{"formula": "HfSe2", "case": "isolated sheet", "xc": "PBEsol", "ionisation energy [eV]": 5.46}
{"formula": "MgZn3O4", "sg": "Amm2", "case": "-3% strain applied along the [010] axis", "xc": "rigid-ion Morse (force field)", "energy relative to the unstrained structure [meV/atom]": 3.428, "stress along the uniaxial loading direction (positive for tension) [GPa]": -2.838}
{"formula": "Ti2Nb3N5", "sg": "P-6m2", "case": "-0.8% biaxial strain in the (0001) plane", "xc": "MACE-MPA-0 (machine-learned potential)", "energy relative to the unstrained structure [meV/atom]": 3.105, "⟨σ_∥⟩ (tension positive) [GPa]": -6.005}
{"formula": "half-Heusler TiNiSn", "sg": "F-43m", "xc": "GW (G0W0 from PBE)", "calculated band gap [eV]": 0.69}
{"formula": "Al4Se3S", "sg": "P3m1", "xc": "optB86b-vdW", "conduction-band effective mass [m_e]": 0.69}
{"formula": "MnFe3", "sg": "P4/mmm", "xc": "PBE", "D(E) averaged from about 0.2 eV below to about 0.2 eV above E_F [states/eV per atom]": 0.979, "mean carrier speed at the Fermi energy [10⁵ m/s]": 2.607, "spin polarisation in the vicinity of the Fermi level [%]": 42.64, "highest spin moment of any atom [μ_B]": 2.389}
{"formula": "HfVO4", "sg": "P2_1", "case": "FM state", "xc": "PBEsol", "formation energy per atom [eV per atom]": -2.97}
{"formula": "Mo2SSe3", "case": "isolated sheet, ε = +4% along the shortest lattice translation, zero transverse strain", "xc": "HSE06", "calculated band gap [eV]": 1.73}
{"formula": "Zr6CoAl2", "sg": "P-62m", "case": "+4.5% [11-20] uniaxial strain, lateral dimensions fixed", "xc": "PBEsol", "D(E) averaged from about 0.2 eV below to about 0.2 eV above E_F [states/eV per atom]": 1.175, "energy relative to the unstrained structure [meV/atom]": 22.25, "stress along the uniaxial loading direction (positive for tension) [GPa]": 7.698}
{"formula": "Ta2FeB2", "sg": "P4/mbm", "xc": "PBE", "a-axis lattice constant [angstrom]": 5.884, "lattice constant c [angstrom]": 3.272, "experiment": "a = 5.862, c = 3.276 Å (powder X-ray diffraction refinement)"}
{"formula": "BaCaCr2O6", "sg": "P4/mmm", "case": "AFM, alternating (001) planes", "xc": "PBEsol", "D(E) averaged from about 0.2 eV below to about 0.2 eV above E_F [states/eV per atom]": 0.564, "highest spin moment of any atom [μ_B]": 1.380, "energy relative to the FM-initialized state [meV per Cr atom]": -104.5}
{"formula": "LiNi6In3Sb3", "sg": "P-6m2", "xc": "PBE", "remark": "doubtful: it includes the strain energy of another functional's geometry", "formation energy per atom [eV per atom]": -0.16}
{"formula": "Sn3PbSeS3", "sg": "Imma", "xc": "HSE06", "remark": "doubtful: it includes the strain energy of another functional's geometry", "E − E(P4/mmm ordering) [meV/atom]": -3.683}
{"formula": "SnGeSiN4", "sg": "Pm", "case": "+5.4% shear strain between [010] and [001]", "xc": "PBE", "energy relative to the unstrained structure [meV/atom]": 5.618, "shear component of the stress tensor [GPa]": 2.508}
{"formula": "Ruddlesden-Popper Sr2SnO4", "sg": "I4/mmm", "case": "biaxially strained by +1% in the (001) plane", "xc": "GLLB-SC", "calculated direct band gap [eV]": 5.716, "experiment": "unstrained Sr2SnO4 (Cmce): optical gap 4.6 eV (roughly, at an unstated temperature, by optical absorption)"}
{"formula": "6H-SiC", "case": "initial symmetry P63mc", "xc": "AM05", "energy relative to the R3m phase [meV/atom]": -0.64}
{"formula": "W4SeS7", "sg": "Cm", "case": "-1% biaxial strain in the (100) plane", "xc": "r2SCAN+rVV10", "remark": "doubtful", "conduction-band effective mass [m_e]": 0.50}
{"formula": "SiGe", "sg": "R3m", "xc": "MACE-MPA-0 (machine-learned potential)", "formation energy per atom [eV per atom]": 0.01}
{"formula": "La3FeWO9", "sg": "P6_3", "xc": "r²SCAN", "highest spin moment of any atom [μ_B]": 4.060}
{"formula": "Na2LiScCl6", "sg": "Fm-3m", "xc": "PET-OMat-S (machine-learned potential)", "atomic volume [Å3/atom]": 24.8}
{"formula": "Ta2AsP", "sg": "Imm2", "case": "biaxially strained by -3% in the (001) plane", "xc": "MACE-MPA-0 (machine-learned potential)", "atomic volume [Å3/atom]": 16.0}
{"formula": "luzonite-type In3GaAs4", "sg": "P-43m", "case": "biaxially strained by +1.5% in the (001) plane", "xc": "PET-OMat-S (machine-learned potential)", "energy relative to the unstrained structure [meV/atom]": 2.824, "⟨σ_∥⟩ (tension positive) [GPa]": 1.064}
{"formula": "LiCrO2", "sg": "C2/m", "xc": "rigid-ion Morse (force field)", "atomic volume [Å3/atom]": 8.8, "experiment": "LiCrO2 (R-3m): volume 8.76 Å³/atom (diffraction)"}
{"formula": "Sr2NiAl3O8", "sg": "P21", "xc": "r²SCAN", "net spin moment [μ_B/atom]": 0.21}